Simulation summary

monoclinic NbScS4 (P2/c) by r2SCANh => computed energy gap 1.0 eV
Sc3Pd2Al3Si (P-62m) by PBEsol+DMFT => computed energy gap 0.0 eV
monoclinic ordered CaZnSe0.5Te1.5 (Cm) by DFT (LDA) => computed energy gap 0.8 eV
monoclinic TaInSr2O6 (C2/m) by TPSSh => computed energy gap 5.1 eV [measured: TaInSr2O6 (P21/c): band gap = 3.84 eV (powder, diffuse reflectance)]
Li2NaAuO (P4/mmm) by DFT-HSE06 => computed energy gap 1.6 eV
orthorhombic ZrSSe (Pmn2_1), constrained to the TiSSe lattice by vdW-DF3-opt2 => computed energy gap 0.0 eV [measured: unstrained ZrSSe (alloy, P-3m1): band gap = 1.32 eV (optical absorption)]
monoclinic ordered Mg0.6Zn0.4S0.2Te0.8 (Cm) by B1WC => computed energy gap 2.6 eV
tetragonal Bi3In8P5 (I-4m2) by DFT-HSE06 => computed energy gap 0.0 eV